compound  symmetry  system  method  theoretical smallest direct gap [eV]  expt.
tetragonal TiO<sub>2</sub> (titania)  P4<sub>2</sub>/nmc, #137  -  HSEsol  3.913  TiO2 (anatase, I41/amd): smallest direct gap = 3.98 eV (experiment quoted from earlier work)
orthorhombic CsPbClI<sub>2</sub>  Pmmm, #47  P = 2 GPa  HSE06  3.111  -